Calculated properties

Formula; Symmetry; System; expt.; Functional; Result
PdCu3Ga8; Pm-3m, #221; species: N2; -; r2SCAN meta-GGA; "−ΔE_rxn for N2 uptake 2.48 eV per molecule; N2 mass uptake (step 1) 5.7 %"
AgReO4; I41/a; -; volume = 14.18 Å³/atom (297 K, diffraction); HSE06 hybrid DFT; V/N 14.9 Å3/atom
Na3BN2; P21/c, #14; -; volume = 13.87 Å³/atom (diffraction); r2SCAN meta-GGA; V/N 13.5 Å3/atom
SrHf(BO3)2; R-3; -; -; r2SCAN+rVV10; total magnetic moment per atom 0.00 μB per atom
CuMgInTe3; C2221, #20; -; -; r2SCAN+rVV10; "density ρ 5.22 g/cm3; decomposition energy ΔEd (compound minus competing phases) 17 meV per atom; atomization energy per atom 3.22 eV atom⁻¹"
RuAsSe; P21/c; -; -; r2SCAN meta-GGA; "rigidity modulus 102 GPa; Young's modulus (Y) 249 GPa"
Heusler Ni2ZrGa; Fm-3m, #225; -; -; r2SCAN+rVV10; "density ρ 8.38 g/cm3; decomposition energy ΔEd (compound minus competing phases) 62 meV per atom; atomization energy per atom 5.26 eV atom⁻¹; density of states at the Fermi level 0.80 per eV per atom"
Mg2HgZnSe4; I-42m, #121; -; -; HSE06 hybrid DFT; "computed minimum vertical gap between the valence and conduction bands 2.14 eV; computed band gap with SOC 2.01 eV"
CaCu4Sn2; I4/mcm, #140; (101)-oriented surface; -; r2SCAN meta-GGA; workfunction 4.14 eV
Mg3MnTe4; P-4m2; -; -; r2SCAN+rVV10; ΔEf -0.90 eV atom⁻¹
IrO3; R-3c, #167; -; -; r2SCAN meta-GGA; K0 131 GPa
Ba5Ga4Se10; Fmm2, #42; -; -; an estimate of Ce³⁺'s light (r2SCAN+U ΔSCF and a learned potential's force constants, scaled to measurement); predicted energy of the 5d–4f luminescence of Ce³⁺ 2.45 eV
SrRhBi2; Immm, #71; -; -; r2SCAN meta-GGA; V/N 27.5 Å3/atom
Cr3Pd13; I4/mmm; (102) surface; -; RPBE; ΔE_H (RPBE) -0.42 eV
ZrCuZn5; P4/mmm; (001) surface; -; r2SCAN meta-GGA; E_surf 1.39 J/m2
Sr3(AsO4)2; R-3m, #166; -; -; HSE06 hybrid DFT; V/N 14.0 Å3/atom